Calculated properties

| formula | symmetry | expt. | method | result |
|---|---|---|---|---|
| A15 triniobium aluminide | - | - | AM05 | net magnetic moment μ 0.00 μB per atom |
| calcium wolframate | I4$_1$/a | electronic permittivity 3.75 (scheelite, along c) | PBE+D3 | high-frequency dielectric constant ε$_∞$ 3.82 |
| Mn-Pd compound MnPd | Pm$\bar{3}$m | volume 15.63 Å³/atom (diffraction) | MACE-MPA-0 (a learned potential that was trained on PBE), at its own relaxed structure and not DFT's | mean atomic volume 15.2 Å³ per atom |
| antifluorite dimagnesium stannide | Fm$\bar{3}$m | volume 25.80 Å³/atom (diffraction) | r2SCAN0 | mean atomic volume 25.5 Å³ per atom |